| compound | symmetry | case | theory | remark | result | measured |
|---|---|---|---|---|---|---|
| Fe5Pt4 | I4/mmm | (105) surface | DFT-r2SCAN | - | surface energy 2.1 J/m^2 | - |
| gallium(III) fluoride | C2/m | - | DFT-r2SCAN | - | volume per atom 13 Å³/atom | GaF3 (R-3c): volume = 11.77 Å³/atom (293 K, diffraction) |
| ilmenite zinc tin trioxide | - | - | DFT-HSE06 | - | theoretical band-gap energy 3.4 eV | band gap = 3.7 eV (powder, optical absorption) |
| Ag2GeS3 | Cmc2_1 | - | r2SCAN+rVV10 | - | mass per unit volume 4.85 g/cc; energy relative to competing phases 13 meV/atom; crystal binding energy relative to isolated atoms 3.55 eV/atom | density = 4.828 g/cm³ (orthorhombic, calculated from lattice parameters, X-ray) |
| MgBeSi2P4 | I-42m | - | r2SCAN+rVV10 | - | incompressibility 91 GPa | - |
| InTi4N3 (10-11) | P6_3/mmc | - | DFT-r2SCAN | - | surface energy 1.9 J/m^2 | - |
| Ti3Al5 | Pmmm | - | DFT-r2SCAN | - | mass per unit volume 3.65 g/cc; energy relative to competing phases 14 meV/atom; crystal binding energy relative to isolated atoms 4.45 eV/atom; electronic DOS g(EF) 0.52 per eV per atom | - |
| ErPt2Si (1 0 1) | Pnma | - | DFT-r2SCAN | - | work function 3.2 eV | - |
| hafnon (hafnium(IV) silicate) | - | V(O)[0] | DFT-HSE06 | - | change in total supercell magnetisation on introducing a vacancy 0.00 Bohr magnetons | - |
| FePd13 | C2/m | V(Fe)[0], in the iron-rich limit | DFT-r2SCAN | - | E_f 1.9 eV | - |
| Bi3WO7 | C2 | - | r2SCAN+rVV10 | - | mass per unit volume 9.53 g/cc; energy relative to competing phases 119 meV/atom; crystal binding energy relative to isolated atoms 4.88 eV/atom | - |
| Ca2Ge7O16 | P-4b2 | Sn(i) | the study of a defect (r2SCAN, against HSE06's band edges) | - | defect formation energy (DFE) with EF at the center of the band gap, under defect-favoring growth conditions -0.17 eV; ΔEf of the interstitial (EF at mid-gap, μ of the pure element) -0.32 eV | - |
| CaZn5 | P6/mmm | - | DFT-r2SCAN | - | mass per unit volume 5.97 g/cc; energy relative to competing phases -20 meV/atom; crystal binding energy relative to isolated atoms 1.84 eV/atom; electronic DOS g(EF) 0.31 per eV per atom | - |
| AlTi2V2N3 | P63/mmc | (0001) surface | the study of adsorption in HSE06+D4 (starting from r2SCAN's structures) | - | adsorption energy ΔE_Cl calculated with HSE06+D4 -3.02 eV | - |
| Li2SnN2 | P-3m1 | neutral N vacancy | DFT-r2SCAN | - | change in total supercell magnetisation on introducing a vacancy 1 Bohr magnetons | - |
| Cs24Cr7VO28 | P1 | - | DFT-HSE06 | - | volume per atom 24 Å³/atom | - |
| LuGa(BO3)2 | R-3 | - | DFT-r2SCAN | - | formation energy per atom -2.8 eV/atom | - |
| Ti3SiN2 (10-12) | P6_3/mmc | - | DFT-r2SCAN | - | surface energy 2.0 J/m^2 | - |
| Rb2Sn2Te3 | C2/c | - | r2SCAN+rVV10 | - | modulus of elasticity in shear 7 GPa; Young's modulus E 18 GPa | - |
| LiCoGa5 | P4/mmm | - | DFT-r2SCAN | - | incompressibility 82 GPa | - |
| ilmenite-type ZnMnO3 (01-12) | - | against: CdTe | r2SCAN+rVV10 | - | ionisation potential from a semi-local functional 6.46 eV; electron affinity at the semilocal level 4.37 eV | - |
| SrAl4 | I4/mmm | - | DFT-r2SCAN | another defect is cheaper | lowest formation energy of an AB + BA antisite defect pair 3.82 eV | - |
| monoclinic aluminum orthoniobate (0 0 1) | - | - | DFT-r2SCAN | - | non-dissociative CH4 adsorption energy E_ads with the chosen functional -0.08 eV | - |
| Sc5SbTe4 | R-3m | - | r2SCAN+rVV10 | - | volume per atom 25 Å³/atom | - |